- ordered Sn0.5Ge0.5O2 [Cmmm]: SevenNet-0 (machine-learned potential) cell volume per atom 11.1 Å³ per atom
- GaS [R-3m]: rVV10 cell volume per atom 22.5 Å³ per atom; vs measured: GaS (P63/mmc): volume 21.57 Å³/atom (diffraction)
- fluorite-type Al2Cu [Fm-3m]: MACE-MPA-0 (machine-learned potential) cell volume per atom 16.2 Å³ per atom; vs measured: Al2Cu (I4/mcm): volume 14.96 Å³/atom (diffraction)
- ordered Zn0.2Cd0.8S0.8Te0.2 [I-4m2]: Stillinger-Weber (force field) cell volume per atom 25.3 Å³ per atom